DFT results

- nevskite (BiSe): r²SCAN+rVV10 atomic volume 30.1 Å³ per atom [observed: BiSe (Fm-3m): volume = 26.87 Å³/atom (diffraction)]
- (112)-oriented tetragonal Mo2CuAl5 surface (space group P4/mmm), slab: large: RPBE DFT (RPBE) adsorption energy for F* -1.22 eV
- cubic Mg3ScO4 (space group Pm-3m): r²SCAN magnetic moment per atom 0.00 μB/atom
- (001)-oriented tetragonal TaMoN surface (space group P4/nmm): RPBE DFT (RPBE) adsorption energy for H* -0.28 eV, energy of adsorption of OH (GGA-RPBE) -0.868 eV, RPBE ΔΔE_ads (H − OH) 0.59 eV